Compound	Space group	System	experiment	Method	Volume [Å³/atom]
germanium disulphide	Fdd2	[010] axis strained uniaxially by -1.6%	unstrained GeS2 (Fdd2): volume = 24.82 Å³/atom (diffraction)	PET-OMAD-S (machine-learned potential)	27.0
sellaite (magnesium difluoride)	-	-	volume = 10.73 Å³/atom (diffraction)	GGA-PBEsol	11.0
GaPtGe	F-43m	-	-	GGA-PBEsol	17.6
VSc3O4Br4	Fmm2	-	-	r2SCAN+D3(BJ)	19.6
Sr2Ag3In	Cm	at 2 GPa	-	r2SCAN+SOC	25.5
MnZr3O	Pm-3m	-	-	r2SCAN meta-GGA	17.6
Mo2CrSi	Ama2	-	-	HSE06 hybrid DFT	13.3
PbAlHf4	I422	-	-	HSE06 hybrid DFT	21.7
Al3CuAs2Se2	P-4m2	-	-	DFT-LDA	21.5
AlAg5	P4/mmm	at 6 GPa	-	AM05	15.7
Al2InGaO6	P-3m1	-	-	DFT-LDA	10.0
Ti2HfSe6	P-31m	-	-	vdW-DF-C09	22.3
columbium	Fddd	-	Nb (Im-3m): volume = 18.07 Å³/atom (diffraction)	OFR2	18.0
4H-zinc(II) sulfide	-	at 7.5 GPa	ZnS (4-layer polytype, P63mc) at ambient pressure: volume = 19.81 Å³/atom (diffraction)	GGA-PBEsol	17.8
Ge5Si3	R3m	[11-20] axis strained uniaxially by -1.2%	-	Tersoff (force field)	21.5
copper aluminum selenide	P3m1	-	CuAlSe2 (I-42d): volume = 21.54 Å³/atom (diffraction)	HSEsol	21.5